Q: What does DFT (PBEsol) give for VNiB3 (Cmcm)?
A: The density is 6.09 g/cm³, the energy above competing phases is -2 meV/atom and the states at Fermi level is 0.56 per eV per atom.

Task: estimate the DFT (r2SCAN) result for CaAu2HfO4 (C2/c).
Answer: energy of formation -2.26 eV per atom

Q: What does the study of a defect (r²SCAN+rVV10, along one configuration coordinate) give for substitutional Li on the Mg site (Li_Mg) in Mg4CrN4Se (I-4)?
A: The defect's Huang-Rhys factor is 6.8.

Q: What does DFT (r2SCAN) give for ZrCo4Cd (F-43m)?
A: The volume is 13.8 Å³ per atom.

Q: What does DFT (r2SCAN) give for Co5Ir (P-3m1)?
A: The bulk modulus is 232 GPa.

Q: What does DFT (r2SCAN) give for a neutral Al vacancy (V_Al) in FeAlN2 (P3m1)?
A: The change of the net moment by a vacancy is 1 μB.

Task: estimate the hybrid DFT (HSE06) result for Ga3Mo2S7 (P-6).
Answer: calculated least direct gap 2.23 eV and calculated band gap with spin-orbit coupling 2.03 eV

Q: What does DFT (r2SCAN) give for CuAu3Al2 (P4mm)?
A: The density is 12.71 g/cm³, the energy above competing phases is 12 meV/atom, the cohesive energy is 3.86 eV/atom and the states at Fermi level is 0.23 per eV per atom.

Task: estimate the DFT (r2SCAN) result for Ir5Al8 (Pm-3m).
Answer: density 9.59 g/cm³, energy above competing phases 62 meV/atom, cohesive energy 5.82 eV/atom and states at Fermi level 0.37 per eV per atom

Q: What does hybrid DFT (HSE06) give for In6WO12 (R-3)?
A: The calculated least direct gap is 3.72 eV and the calculated band gap with spin-orbit coupling is 3.70 eV.

Task: estimate the r²SCAN+rVV10 result for Ga6Al7Sb13 (R3).
Answer: shear modulus 33 GPa and Young's modulus 84 GPa

Task: estimate the py-sc-fermi, on r²SCAN's energies with HSE06's band edges result for CaTi2O5 (Pbam) (put: donor, on: anion, density: saturated, kelvin: 300, level: hse06-edges).
Answer: log10 of the free electrons per cm³ at 300 K 16.2 and Fermi level at 300 K, below the conduction-band bottom 0.24 eV

Task: estimate the r²SCAN+U result for hexagonal barium cobaltite.
Answer: volume 13.2 Å³ per atom
As measured, BaCoO3 (P-6m2) has a volume of 13.11 Å³/atom (diffraction).

Task: estimate the DFT (r2SCAN) result for SrCuSi (P21/c).
Answer: net moment 0.00 μB per atom

Task: estimate the hybrid DFT (HSE06) result for Na4ZnWN4 (I222).
Answer: volume 14.4 Å³ per atom

Q: What does PBEsol against the same mixture relaxed again give for TaBe2C2 (P-3m1) (compare: mixture)?
A: The energy in PBEsol above the mixture of its competing phases is 52 meV per atom.

Task: estimate the r²SCAN+rVV10 result for RbLiY2Ge2S6 (P21/m).
Answer: volume 25.0 Å³ per atom

Q: What does RPBE give for Mg2RhCuSb2 (I-42d)?
A: The adsorption energy of H by RPBE is -0.25 eV.

Task: estimate the DFT (r2SCAN) result for SrB2S4 (Cccm).
Answer: energy of formation -1.10 eV per atom

Task: estimate the DFT (r2SCAN) result for YGa3 (P63/mmc) (elements: metals).
Answer: energy of the cheapest swap of two unlike atoms 3.12 eV

Q: What does RPBE give for the ζ′-Ag2Ga (11-21) surface (remark: on the AgGa side of (11−21), nearest to Ag and Ga)?
A: The barrier to splitting gaseous CO2 in RPBE is 1.86 eV, the energy of CO2's fragments side by side in RPBE is 1.70 eV and the transition-state energy for splitting CO2 in RPBE is 1.86 eV.

Task: estimate the r²SCAN+rVV10 result for Mo2Re3O2N8H5 (Cm).
Answer: density 8.20 g/cm³, energy above competing phases 22 meV/atom and cohesive energy 5.17 eV/atom

Q: What does DFT (r2SCAN) give for Fe3CoGa (Cm)?
A: The net moment is 1.91 μB per atom.

Q: What does r²SCAN+rVV10 give for GaAlSbAs (I212121)?
A: The volume is 25.6 Å³ per atom.